orthorhombic Li2CoCl4 (Cmmm) (+1.5% uniaxial strain along [010], other dimensions held) was studied in DFT-PBEsol, where its largest local magnetic moment (spin contribution) equals 2.465 Bohr magnetons, its strain energy equals 0.584 meV per atom and its uniaxial stress σ (positive in tension) equals 0.660 GPa. As measured, unstrained Li2CoCl4 (Cmmm) has an ordered moment of 2.1 μB (for Co, 1.5 K, zero-field neutron powder diffraction). Within DFT-PBE, tetragonal SrCaCu2Se4 (P4/mmm) (-2.25% biaxial strain in the (100) plane) is found to have a c-axis length of 7.978 Å, a ρ_calc of 4.998 g/cc, a mean nearest-neighbour (NN) spacing of 2.617 Å, a shortest Ca–neighbor distance in the first coordination shell of 3.050 Å, a maximum distance from Ca to its first-shell neighbors of 3.141 Å and a strain component in the direction normal to (100) of 1.376 %. Within MACE-MPA-0 (machine-learned potential), trigonal Hg6S5Se (P3m1) is found to have a wavenumber of the lowest-lying optical phonon at the Brillouin zone centre (negative if imaginary) of 16.39 cm-1. Within DFT-PBE, orthorhombic Ca2TiSnO6 (Pmm2) (at 8 GPa) is found to have a computed min. direct gap of 3.405 eV. rhombohedral CdZnSn2O6 (R3) was studied in DFT-PBE (remark: without LO-TO splitting), where its highest-frequency Γ mode without LO–TO splitting equals 561 cm-1. Within DFT-PBEsol, orthorhombic HfZr2N3 (Cmcm) is found to have a volume of 11.6 Å³ per atom. A nanosheet of BN was studied in HSE06@PBE, where its computed band-gap energy equals 5.65 eV. Ge9SnSi2 (Cm) (+4.5% uniaxial strain along [010], other dimensions held) was studied in GFN1-xTB (tight binding), where its strain energy equals 16.24 meV per atom and its uniaxial stress σ (positive in tension) equals 4.450 GPa. CdC2Se2 (Pc) was studied in DFT-PBEsol, where its volume equals 16.9 Å³ per atom. Within WC, tetragonal Ca2LaCP (P4mm) is found to have a D(E) averaged from about 0.2 eV below to about 0.2 eV above EF of 0.090 states/eV per atom. Within DFT-PBE, hexagonal Li2Fe3TeO8 (P63mc) (+0.75% biaxial strain in the (0001) plane) is found to have a lattice parameter a of 6.000 Å, a c-axis length of 9.837 Å, a ρ_calc of 4.732 g/cc, a mean nearest-neighbour (NN) spacing of 1.971 Å, a shortest Fe–neighbor distance in the first coordination shell of 1.966 Å and a maximum distance from Fe to its first-shell neighbors of 2.133 Å. Within DFT (LDA), tetragonal InGa5Sc2N8 (P-42m) is found to have a computed band-gap energy of 2.10 eV.